DFT results

[r2SCAN] BaSrNb4O12 (P2/m): unit-cell edge length a = 6.027 angstrom, length of lattice vector b = 3.874 angstrom, length of lattice vector c = 10.50 angstrom, D_calc = 5.343 g/cc, mean distance to the closest neighbouring atom = 1.985 angstrom, conventional-cell β = 90.68 degrees
[r2SCAN] SbNiF₆ (R-3, rhombohedral), pressurized to 3 GPa: unit-cell edge length a = 4.934 angstrom, length of lattice vector c = 14.12 angstrom, D_calc = 4.928 g/cc, mean distance to the closest neighbouring atom = 1.982 angstrom
[r2SCAN] MnAgF₃ (Pm-3m, cubic): unit-cell edge length a = 4.095 angstrom [lab value: a = 4.03 Å (cubic perovskite)]
[r2SCAN] Al₃Sb₂As (Cmcm, orthorhombic): unit-cell edge length a = 12.09 angstrom, length of lattice vector b = 6.925 angstrom, length of lattice vector c = 6.206 angstrom, D_calc = 5.106 g/cc, mean distance to the closest neighbouring atom = 2.701 angstrom, distance from arsenic to the closest atom in its first coordination shell = 2.605 angstrom
[HSE06] RbTe (P-62m, hexagonal), pressurized to 0.5 GPa: unit-cell edge length a = 9.945 angstrom, length of lattice vector c = 6.526 angstrom, D_calc = 3.797 g/cc, mean distance to the closest neighbouring atom = 3.237 angstrom, distance from rubidium to the closest atom in its first coordination shell = 3.660 angstrom, longest Rb–neighbour distance in the first coordination sphere = 3.751 angstrom
[HSE06] Al₂Se₃S₂ (Cm, monoclinic), +1% strain applied along the [010] axis: unit-cell edge length a = 10.40 angstrom, length of lattice vector b = 6.287 angstrom, length of lattice vector c = 7.322 angstrom, D_calc = 3.454 g/cc, mean distance to the closest neighbouring atom = 2.333 angstrom, distance from selenium to the closest atom in its first coordination shell = 2.448 angstrom
[r2SCAN] Ni3CuAl6 (P3m1): unit-cell edge length a = 4.033 angstrom, length of lattice vector c = 9.745 angstrom, D_calc = 4.856 g/cc, mean distance to the closest neighbouring atom = 2.409 angstrom
[PBEsol] Ni₅Mn₃ (R-3m, rhombohedral), pressurized to 2.5 GPa: unit-cell edge length a = 2.426 angstrom, length of lattice vector c = 48.05 angstrom, D_calc = 9.322 g/cc, mean distance to the closest neighbouring atom = 2.419 angstrom, mean distance between the manganese site and the 12 closest atoms = 2.429 angstrom
[HSE06+D3] InSe (C2/m), -1% uniaxial strain along [100]: unit-cell edge length a = 11.41 angstrom, length of lattice vector b = 4.072 angstrom, length of lattice vector c = 5.199 angstrom, D_calc = 5.645 g/cc, mean distance to the closest neighbouring atom = 2.659 angstrom, distance from selenium to the closest atom in its first coordination shell = 2.659 angstrom [lab value: unstrained InSe (phase not stated): density = 5560 kg/m³]
[HSE06+D3] LaFCl₂ (P6₃/mmc, hexagonal), (0001) biaxial strain, ε = +0.8%: unit-cell edge length a = 4.191 angstrom, length of lattice vector c = 13.04 angstrom, D_calc = 3.831 g/cc, mean distance to the closest neighbouring atom = 2.705 angstrom, distance from chlorine to the closest atom in its first coordination shell = 2.991 angstrom, longest Cl–neighbour distance in the first coordination sphere = 2.991 angstrom
[PBEsol] Al₄Co₅Ti₃ (Pmm2, orthorhombic): unit-cell edge length a = 2.859 angstrom, length of lattice vector b = 4.070 angstrom, length of lattice vector c = 13.07 angstrom, D_calc = 5.961 g/cc, mean distance to the closest neighbouring atom = 2.478 angstrom, distance from aluminum to the closest atom in its first coordination shell = 2.444 angstrom
[r2SCAN] Bi₂SnIn₉ (P4/mmm, tetragonal), (001) biaxial strain, ε = -0.5%: unit-cell edge length a = 4.565 angstrom, length of lattice vector c = 15.91 angstrom, D_calc = 7.864 g/cc, mean distance to the closest neighbouring atom = 3.229 angstrom, distance from tin to the closest atom in its first coordination shell = 3.228 angstrom, longest Sn–neighbour distance in the first coordination sphere = 3.421 angstrom
[r2SCAN+D3(BJ)] Mo2Ta2S5Se3 (P3m1), at 3 GPa: unit-cell edge length a = 3.305 angstrom, length of lattice vector c = 23.34 angstrom, D_calc = 7.152 g/cc, mean distance to the closest neighbouring atom = 2.459 angstrom, mean distance between the molybdenum site and the 6 closest atoms = 2.477 angstrom
[PBEsol] PtAuO2 (P2/m) (remark: doubtful): unit-cell edge length a = 5.987 angstrom
[r2SCAN] ZnNi₆Mn (P-6m2, hexagonal): unit-cell edge length a = 5.034 angstrom, length of lattice vector c = 4.075 angstrom, D_calc = 8.772 g/cc, mean distance to the closest neighbouring atom = 2.483 angstrom
[PBEsol] α-CdSO₄ (Pmn2₁, orthorhombic): unit-cell edge length a = 6.544 angstrom, length of lattice vector b = 4.726 angstrom, length of lattice vector c = 4.759 angstrom, D_calc = 4.705 g/cc, mean distance to the closest neighbouring atom = 1.611 angstrom [lab value: a = 6.558, b = 4.698, c = 4.719 Å (diffraction, on the paper's own axes), density = 4.691 g/cm³ (orthorhombic)]
[r2SCAN] InAuNi₂ (P4/mmm, tetragonal): unit-cell edge length a = 4.009 angstrom, length of lattice vector c = 3.585 angstrom, D_calc = 12.37 g/cc, mean distance to the closest neighbouring atom = 2.689 angstrom, distance from indium to the closest atom in its first coordination shell = 2.689 angstrom, longest In–neighbour distance in the first coordination sphere = 2.835 angstrom
[r2SCAN] Ga₃Al₃Rh₄Ir₂ (Pmmm, orthorhombic), +0.8% strain applied along the [100] axis: unit-cell edge length a = 3.021 angstrom, length of lattice vector b = 5.964 angstrom, length of lattice vector c = 8.967 angstrom, D_calc = 11.16 g/cc, mean distance to the closest neighbouring atom = 2.590 angstrom, distance from aluminum to the closest atom in its first coordination shell = 2.586 angstrom
[r2SCAN] Ba2TiSnO6 (P4/mmm), -0.75% uniaxial strain along [001]: unit-cell edge length a = 4.082 angstrom, length of lattice vector c = 8.053 angstrom, D_calc = 6.648 g/cc, mean distance to the closest neighbouring atom = 2.169 angstrom, distance from tin to the closest atom in its first coordination shell = 2.041 angstrom, longest Sn–neighbour distance in the first coordination sphere = 2.084 angstrom
[r2SCAN] Sc₃SiS₂ (Immm, orthorhombic), (001) biaxial strain, ε = -1%: unit-cell edge length a = 3.702 angstrom, length of lattice vector b = 5.248 angstrom, length of lattice vector c = 11.39 angstrom, D_calc = 3.409 g/cc, mean distance to the closest neighbouring atom = 2.624 angstrom, distance from sulfur to the closest atom in its first coordination shell = 2.624 angstrom
[r2SCAN] TiHfGe₂O₈ (I-4, tetragonal): unit-cell edge length a = 4.779 angstrom, length of lattice vector c = 10.38 angstrom, D_calc = 7.001 g/cc, mean distance to the closest neighbouring atom = 1.823 angstrom, distance from hafnium to the closest atom in its first coordination shell = 2.086 angstrom, longest Hf–neighbour distance in the first coordination sphere = 2.257 angstrom
[HSE06] Be₅Cd₃S₄Se₄ (P3m1, trigonal), pressurized to 16 GPa: unit-cell edge length a = 3.510 angstrom, length of lattice vector c = 24.75 angstrom, D_calc = 5.196 g/cc, mean distance to the closest neighbouring atom = 2.150 angstrom, distance from beryllium to the closest atom in its first coordination shell = 1.974 angstrom, longest Be–neighbour distance in the first coordination sphere = 2.143 angstrom
[r2SCAN] TiZrSr₂O₆ (Fm-3m, cubic): unit-cell edge length a = 8.048 angstrom, D_calc = 5.228 g/cc, mean distance to the closest neighbouring atom = 2.143 angstrom
[r2SCAN] TiTaV2O6 (R3): unit-cell edge length a = 5.137 angstrom, length of lattice vector c = 14.26 angstrom, D_calc = 6.522 g/cc, mean distance to the closest neighbouring atom = 2.002 angstrom